formula & symmetry & case & method & remark & result & lab value \\
\hline
ordered Cd$_{0.5}$Hg$_{0.5}$S$_{0.25}$Te$_{0.75}$ & P1, No. 1 & neutral tellurium vacancy defect (site 3 of 3), 32-atom simulation cell & LDA & - & calculated largest spacing between adjacent energy levels near the Fermi level 0.601 eV; calculated occupied-unoccupied gap 0.601 eV & - \\
RbFeS$_2$O$_8$ & P-3, No. 147 & neutral sulfur vacancy defect, 36-atom simulation cell & HSE06 & not the ground state; doubtful: two programs disagree under PBEsol & calculated largest spacing between adjacent energy levels near the Fermi level 2.696 eV; calculated occupied-unoccupied gap 2.696 eV; net spin magnetic moment per cell 15 μB & - \\
magnesium tantalate & P4$_2$/mnm, No. 136 & - & DD-RSH-CAM & - & calculated largest spacing between adjacent energy levels near the Fermi level 5.612 eV; calculated occupied-unoccupied gap 5.612 eV & optical gap 4.28 eV (at an unstated temperature, from the absorption edge in transmission, on a single crystal) \\
Sn2GeS2Se4 & C2/m & - & HSE06+D3(BJ) & - & calculated largest spacing between adjacent energy levels near the Fermi level 0.912 eV; calculated occupied-unoccupied gap 0.912 eV & - \\
Bi$_2$SSeI$_2$ & - & substitutional bromine impurity at the iodine site (site 2 of 2) in a sheet, 1/12 substitution & HSE06 & - & calculated largest spacing between adjacent energy levels near the Fermi level 2.225 eV; calculated occupied-unoccupied gap 2.225 eV & - \\
CaYAuSeTe$_2$ & Cmcm, No. 63 & substitutional mercury impurity at the gold site, 1/6 substitution & TM & - & calculated largest spacing between adjacent energy levels near the Fermi level 0.603 eV; calculated occupied-unoccupied gap 0.000 eV & - \\
Sr$_6$SeTe$_5$ & C2/m, No. 12 & substitutional iodine impurity at the tellurium site (site 1 of 3), 1/15 substitution & HSE06 & - & calculated largest spacing between adjacent energy levels near the Fermi level 2.535 eV; calculated occupied-unoccupied gap 0.000 eV & - \\
RbMg$_4$Sb$_3$ & R-3m, No. 166 & - & HSE12 & - & calculated largest spacing between adjacent energy levels near the Fermi level 1.396 eV; calculated occupied-unoccupied gap 1.396 eV & - \\
TaNbO5 & P2/m & Cl substituting for O (site 4 of 6), 1 in 20 & HSE12s & - & calculated largest spacing between adjacent energy levels near the Fermi level 2.277 eV; calculated occupied-unoccupied gap 1.044 eV; net spin magnetic moment per cell 1 μB; maximum atom-resolved spin moment 0.299 μB & - \\
K2TeBr6 & P21/c & I substituting for Br (site 2 of 3), 1 in 24 & DSH & - & calculated largest spacing between adjacent energy levels near the Fermi level 4.176 eV; calculated occupied-unoccupied gap 4.176 eV & undoped K2TeBr6 (P21/c): optical gap 2.17 eV (optical) \\
CdHgZn5Te7 & R3m & - & B3LYP & - & calculated largest spacing between adjacent energy levels near the Fermi level 1.528 eV; calculated occupied-unoccupied gap 1.528 eV & - \\
Ba$_2$ZnNAs & P2$_1$/m, No. 11 & substitutional aluminum impurity at the zinc site, 1/8 substitution & HSE03 & - & calculated largest spacing between adjacent energy levels near the Fermi level 0.938 eV; maximum atom-resolved spin moment 0.017 μB & - \\
NaLi$_2$CrO$_4$ & I-42m, No. 121 & substitutional strontium impurity at the sodium site, 1/4 substitution & HSE06 & - & calculated largest spacing between adjacent energy levels near the Fermi level 0.955 eV; calculated occupied-unoccupied gap 0.000 eV; net spin magnetic moment per cell 5 μB; maximum atom-resolved spin moment 1.461 μB & - \\
CdAlSbTe & R3m & - & HISS & - & calculated largest spacing between adjacent energy levels near the Fermi level 2.152 eV; calculated occupied-unoccupied gap 2.152 eV & - \\
ordered W$_{0.5}$Mo$_{0.5}$S$_{1.5}$Se$_{0.5}$ & Imm2, No. 44 & substitutional bismuth impurity at the molybdenum site (site 1 of 2), 1/4 substitution & PBE0 & - & calculated largest spacing between adjacent energy levels near the Fermi level 0.204 eV; calculated occupied-unoccupied gap 0.000 eV & - \\
Mg$_3$In$_2$Ge$_3$N$_8$ & P-4, No. 81 & substitutional aluminum impurity at the germanium site (site 2 of 2), 1/6 substitution & HSE06 & doubtful: the run may have ended in a false, metastable or unconverged electronic or spin state & calculated largest spacing between adjacent energy levels near the Fermi level 2.249 eV; calculated occupied-unoccupied gap 0.000 eV; maximum atom-resolved spin moment 0.208 μB & - \\